Computed values

## BiI3-type FeCl$_3$
r2SCAN+U+rVV10 results
ΔH$_f$: -1.05 eV atom⁻¹
lab value: formation enthalpy -96.4 kcal/mol (291 K)

## Zr$_4$MgC$_3$ (space group R$\bar{3}$m)
DFT-r2SCAN results
ΔH$_f$: -0.80 eV atom⁻¹

## LiSb$_4$Te$_7$ (space group P3m1)
r2SCAN+rVV10 results
ΔH$_f$: -0.18 eV atom⁻¹

## AlCo$_6$Fe$_5$ (space group P$\bar{3}$m1)
DFT-r2SCAN results
ΔH$_f$: -0.28 eV atom⁻¹

## Pd$_3$YS$_4$ (space group Pm$\bar{3}$n)
DFT-r2SCAN results
ΔH$_f$: -1.05 eV atom⁻¹

## enargite Cu$_3$AsS$_4$
DFT-r2SCAN results
ΔH$_f$: -0.28 eV atom⁻¹
lab value: formation enthalpy -172.2 kJ/mol (powder, 298 K, EMF)

## BaZn$_2$As$_2$O$_8$ (space group P2$_1$/c)
DFT-HSE06 results
ΔH$_f$: -1.81 eV atom⁻¹

## Tc7Ni9 (space group I4/mmm)
DFT-r2SCAN results
ΔH$_f$: 0.06 eV atom⁻¹

## tetragonal zircon BiVO4 (space group I41/amd)
DFT-HSE06 results
ΔH$_f$: -1.97 eV atom⁻¹

## Tb3Pt4Ga7 (space group C2/m)
DFT-r2SCAN results
ΔH$_f$: -0.97 eV atom⁻¹

## Ti$_4$Fe$_3$CaO$_{12}$ (space group Im$\bar{3}$)
DFT-HSE06 results
ΔH$_f$: -2.71 eV atom⁻¹

## Tl2TeI6 (space group P21/c)
r2SCAN+rVV10 results
ΔH$_f$: -0.42 eV atom⁻¹

## FeLaCaSbO$_6$ (space group P2$_1$)
r2SCAN+U results
ΔH$_f$: -2.62 eV atom⁻¹

## LaMg$_4$O$_{10}$B$_3$ (space group Cm)
DFT-r2SCAN results
ΔH$_f$: -2.94 eV atom⁻¹

## NbLaBa$_2$O$_6$ (space group C2/m)
DFT-r2SCAN results
ΔH$_f$: -3.30 eV atom⁻¹

## Si$_2$Te (space group R$\bar{3}$m)
vdW-DF-cx results
ΔH$_f$: 0.24 eV atom⁻¹